## Nb1 Re1 S4, 2D sheet, under an in-plane biaxial strain of +0.8%
r2SCAN meta-GGA results
VBM depth below vacuum: 5.9 eV

## Se1 Zn1, -1.5% (110) biaxial strain
DFT (PBEsol) results
ρ_calc: 5.448 g cm⁻³
nearest-neighbor distance averaged over all atoms: 2.421 Å
smallest first-neighbour distance of selenium: 2.421 Å
maximum distance from Se to its first-shell neighbors: 2.433 Å
strain along the (110) plane normal: 1.211 %
expt.: unstrained Se1 Zn1 (cubic, F-43m): density 5.26 g/cm³

## ZrN [P63/mmc], -3% biaxial strain in the (0001) plane
r2SCAN meta-GGA results
remark: doubtful
mean magnitude of the group velocity on the Fermi surface: 4.954 10⁵ m/s

## CsCl-type TiRu
DFT (PBEsol) results
mean atomic volume: 14 Å^3/atom
expt.: volume 14.47 Å³/atom (diffraction)

## WMoSe4, sheet
DFT (PBE) results
electron affinity χ: 5.0 eV

## Ba2SrTi3O9 [Cm], +0.75% biaxial strain in the (001) plane
rigid-ion Morse (force field) results
remark: doubtful
energy difference ΔE with respect to the unstrained lattice: 0.953 meV atom⁻¹
⟨σ∥⟩ (tension positive): 1.605 GPa

## CoNiO3 [R-3], -4.5% biaxial strain in the (0001) plane, other dimensions held
DFT (PBEsol) results
remark: doubtful
energy difference ΔE with respect to the unstrained lattice: 75.05 meV atom⁻¹

## S1 Se1 Sn1, 2D sheet
DFT (PBEsol) results
remark: doubtful
VBM depth below vacuum: 6.1 eV

## B8 Fe1 Ni1 [#12]
PET-OMat-S (machine-learned potential) results
mean atomic volume: 8 Å^3/atom

## CaCH2O3Cl [C2/m], -1.5% biaxial strain in the (001) plane, other dimensions held
DFT (PBEsol) results
remark: doubtful
hole effective mass (harmonic mean over directions): 2.654 m0

## Mg1 O3 Zn2 [#8], +0.8% (001) biaxial strain
DFT-LDA results
a-axis length: 16.81 Å
lattice constant b: 3.248 Å
unit-cell edge length c: 5.070 Å
ρ_calc: 4.872 g cm⁻³
nearest-neighbor distance averaged over all atoms: 1.954 Å
smallest first-neighbour distance of oxygen: 1.946 Å

## B4 N1 P3 [#215]
DFT-LDA results
enthalpy of formation: -0.4 eV atom⁻¹

## Mg3Ag2Se4 [P-43m]
DFT (PBEsol) results
ρ_calc: 4.498 g cm⁻³
nearest-neighbor distance averaged over all atoms: 2.621 Å
a-axis length: 6.066 Å
average distance from the Se site to its 5 nearest neighbors: 2.630 Å

## Hf1 Nb1 O6 Pb2 [#107], under 5 GPa
r2SCAN meta-GGA results
calculated band gap: 0.0 eV

## Al1 Ga1 In1 O6 Sc1 [#8], +1.6% axial strain in the [010] direction
RPBE results
calculated direct gap Eg,dir: 2.920 eV

## Cs2 I6 Pb1 Sn1 [#83], -3% (001) biaxial strain
PET-OMAD-S (machine-learned potential) results
mean atomic volume: 44 Å^3/atom

## Co1 F4 Na1 [#65], -1% (001) biaxial strain
DFT (PBEsol) results
mean atomic volume: 13 Å^3/atom

## MgMnS2 [R3m]
DFT (PBEsol) results
remark: not the ground state
calculated band gap: 0.5 eV

## As1 Ga7 P6 [#44]
MACE-MPA-0 (machine-learned potential) results
lowest zone-centre optic mode frequency (negative when imaginary): 58.64 cm⁻¹

## CO2 [Fd-3m]
HSE06 hybrid DFT results
calculated direct gap Eg,dir: 6.618 eV

## Re1 S3 Se1 W1 [#156]
rVV10 results
mean atomic volume: 19 Å^3/atom

## Al3 As2 P1 [#44]
DFT (PBEsol) results
remark: doubtful
average electron effective mass: 0.31 m0

## Bi2 Ca1 Mg2 [#164], uniaxial [0001] strain of +3%, laterally clamped
DFT (PBEsol) results
lowest zone-centre optic mode frequency (negative when imaginary): 54.84 cm⁻¹

## Al1 Bi2 In1 [#160]
DFT (PBEsol) results
remark: doubtful
density of states within about 0.2 eV of the Fermi energy: 0.051 states/eV per atom